DFT results

Within r2SCAN, Mo7S8 in P-1 is found to have a shear modulus of 34 GPa and a Young's modulus of 90 GPa.
NaLiRuNbO6 in Pc, #7 was studied in r2SCAN, where its shear modulus equals 75 GPa and its Young's modulus equals 188 GPa.
Mn4OsIr2Ga in I4/mmm was studied in r2SCAN, where its shear modulus equals 107 GPa and its Young's modulus equals 270 GPa.
cubic PbZrO3 in Pm-3m was studied in r2SCAN, where its shear modulus equals 85 GPa and its Young's modulus equals 219 GPa.
Within r2SCAN+U, Na2CrTcO6 in P2_1/c, #14 is found to have a shear modulus of 96 GPa and a Young's modulus of 234 GPa.
SrGa2BiAs in C2/m, #12 was studied in r2SCAN+rVV10, where its shear modulus equals 31 GPa and its Young's modulus equals 77 GPa.
C in Fd-3m, #227 was studied in r2SCAN, where its shear modulus equals 548 GPa and its Young's modulus equals 1171 GPa. Experiment gives it a shear modulus of 535.1 GPa (single crystal, 0 K) and a Young's modulus of 1100 GPa (diamond, bulk).
Sc3Fe3GaGe2 in P-62m, #189 was studied in r2SCAN, where its shear modulus equals 70 GPa and its Young's modulus equals 172 GPa.
Within r2SCAN+rVV10, CsZnSb in P6_3/mmc, #194 is found to have a shear modulus of 19 GPa and a Young's modulus of 48 GPa.
Within r2SCAN, MnNi6Be3Si2 in P4/mmm, #123 is found to have a shear modulus of 82 GPa and a Young's modulus of 215 GPa.
MoSiO5 in P4/n, #85 was studied in r2SCAN, where its shear modulus equals 43 GPa and its Young's modulus equals 94 GPa.
Within r2SCAN+U, FePO4 in C222_1, #20 is found to have a shear modulus of 17 GPa and a Young's modulus of 31 GPa.
Within r2SCAN, ScPtAs in F-43m, #216 is found to have a shear modulus of 51 GPa and a Young's modulus of 134 GPa.
Within r2SCAN, W3Mo4Co in Im-3m, #229 is found to have a shear modulus of 132 GPa and a Young's modulus of 342 GPa.
CoPd5Se4 in I222, #23 was studied in r2SCAN, where its shear modulus equals 33 GPa and its Young's modulus equals 91 GPa.
Within r2SCAN, NbFeC2 in R-3m, #166 is found to have a shear modulus of 189 GPa and a Young's modulus of 466 GPa.
Within r2SCAN, Mg5Ni2RuO8 in I4/mmm, #139 is found to have a shear modulus of 116 GPa and a Young's modulus of 288 GPa.
Sc5PdH4 in P4/mmm was studied in r2SCAN, where its shear modulus equals 46 GPa and its Young's modulus equals 117 GPa.
Within r2SCAN, B2S in I41/amd is found to have a shear modulus of 186 GPa and a Young's modulus of 404 GPa.
MnP-type CoAs was studied in r2SCAN, where its shear modulus equals 87 GPa and its Young's modulus equals 220 GPa.
Within r2SCAN, ErRuO4 in P-1, #2 is found to have a shear modulus of 76 GPa and a Young's modulus of 200 GPa.
CuO2 in Pa-3 was studied in r2SCAN+U, where its shear modulus equals 101 GPa and its Young's modulus equals 260 GPa.
MgCrC in Pbcm, #57 was studied in r2SCAN, where its shear modulus equals 77 GPa and its Young's modulus equals 193 GPa.
manganese cordierite Mn2Al4Si5O18 was studied in r2SCAN+U, where its shear modulus equals 49 GPa and its Young's modulus equals 131 GPa.
CaB2C2 in P4/mbm, #127 was studied in r2SCAN+rVV10, where its shear modulus equals 98 GPa and its Young's modulus equals 239 GPa.
Within r2SCAN+rVV10, LiAgTe in I-4c2, #120 (NM calculation) is found to have a shear modulus of 13.8 GPa and a Young's modulus of 37.1 GPa.
Within r2SCAN+rVV10, FrAcPo2 in Fm-3m, #225 is found to have a shear modulus of 17 GPa and a Young's modulus of 44 GPa.
LiNiOF in Pmc2_1, #26 was studied in r2SCAN+U, where its shear modulus equals 51 GPa and its Young's modulus equals 130 GPa.
AlB2-type TaB2 in P6/mmm was studied in r2SCAN, where its shear modulus equals 205 GPa and its Young's modulus equals 507 GPa. When TaB2 (P6/mmm) is measured, the shear modulus is 228 GPa (powder) and the Young's modulus is 551 GPa.
Within r2SCAN, Pd5Se8 in F-43m, #216 is found to have a shear modulus of 14 GPa and a Young's modulus of 38 GPa.
rock-salt CoO in Fm-3m was studied in r2SCAN, where its shear modulus equals 69 GPa and its Young's modulus equals 185 GPa. Experiment gives it a shear modulus of 72 GPa (rock salt, single crystal, 300 K, Hill average from single-crystal constants, resonance) and a Young's modulus of 170 GPa (before the drop near the Néel temperature).
ZnCo2O4 in Fd-3m was studied in r2SCAN+U, where its shear modulus equals 94 GPa and its Young's modulus equals 248 GPa.